First-principles data

When TaNi5 [No. 65] is calculated with rev-vdW-DF2, the volume is 11.7 Å³ per atom. When half-Heusler HfRhAs [F-43m] is calculated with PET-OMAD-S (machine-learned potential), the volume is 18.1 Å³ per atom. When Sc2NaCuO4 [R-3m] (1 + 1 superlattice) is calculated with SevenNet-l3i5 (machine-learned potential), the volume is 13.8 Å³ per atom. When defect chalcopyrite MnGa2Se4 is calculated with DFT (LDA), the volume is 23.3 Å³ per atom. Experiment gives it a volume of 24.76 Å³/atom (diffraction). When MgYAu2Cd2 [No. 164] is calculated with PET-MAD-S 1.6 (machine-learned potential), the volume is 21.0 Å³ per atom. We ran DFT (r2SCAN) on CaMg2PdPt [No. 63] and found that its volume is 20.6 Å³ per atom. When SnSSe [I41md] (+0.5% uniaxial strain along [110]) is calculated with PET-MAD-S 1.6 (machine-learned potential), the volume is 25.3 Å³ per atom. When MnAl [No. 221] (-0.8% (110) biaxial strain) is calculated with DFT (PBEsol), the volume is 12.3 Å³ per atom. When BaCa3Ge8 [R32] (-3% uniaxial strain along [0001]) is calculated with HISS, the volume is 24.2 Å³ per atom. When Ti4AlSnC2 [No. 187] is calculated with DFT (PBEsol), the volume is 14.1 Å³ per atom. When LaPdAs [No. 63] is calculated with PET-OMat-S (machine-learned potential), the volume is 22.6 Å³ per atom. We ran DFT (PBEsol) on Sr2CaWO6 [C2/m] and found that its volume is 13.7 Å³ per atom. When Sr2CaWO6 (P21/c) is measured, the volume is 13.84 Å³/atom (293 K, diffraction).